Formula & Space group & Functional & Remark & ω$_{max}$(Γ) [cm⁻¹] & measured \\
\hline
Lu$_4$Hf$_3$O$_{12}$ & P$\bar{1}$, no. 2 & DFT-r2SCAN & without LO-TO splitting & 742 & - \\
ZnWN2 & P63/mmc & DFT-r2SCAN & without LO-TO splitting & 745 & - \\
CdBeSe$_2$ & Pmn2$_1$, no. 31 & DFT-r2SCAN & without LO-TO splitting & 513 & - \\
Tl$_6$TeO$_6$ & R$\bar{3}$, no. 148 & DFT-r2SCAN & without LO-TO splitting & 634 & - \\
Co2CrS4 & Imma & DFT-r2SCAN & without LO-TO splitting & 395 & - \\
Gd$_2$Ni$_2$O$_5$ & P4/mmm, no. 123 & r²SCAN+U & has imaginary modes; without LO-TO splitting & 710 & - \\
BaZnIrO5 & C2/c & DFT-r2SCAN & without LO-TO splitting & 797 & - \\
AsSeS & P2$_1$, no. 4 & r²SCAN+rVV10 & without LO-TO splitting & 363 & - \\
demicheleite-(I) (BiSI) & - & r²SCAN+rVV10 & without LO-TO splitting & 294 & BiSI (Pnma): highest zone-centre phonon = 284 cm⁻¹ (film, Raman) \\
BiTa$_7$O$_{19}$ & P6$_3$22, no. 182 & DFT-r2SCAN & without LO-TO splitting & 996 & - \\
Eu$_2$Cu$_6$P$_5$ & I4/mmm, no. 139 & DFT-r2SCAN & without LO-TO splitting & 363 & - \\
LaAu$_5$S$_4$ & P$\bar{1}$, no. 2 & DFT-r2SCAN & without LO-TO splitting & 358 & - \\
Y$_2$ZrO$_5$ & Pnma, no. 62 & DFT-r2SCAN & without LO-TO splitting & 660 & - \\
Rb$_2$PbO$_3$ & Cmc2$_1$, no. 36 & DFT-r2SCAN & without LO-TO splitting & 595 & - \\
CuInHfSeS2 & Cmcm & DFT-r2SCAN & without LO-TO splitting & 309 & - \\
Tl2GeO3 & Cmc21 & r²SCAN+rVV10 & without LO-TO splitting & 791 & - \\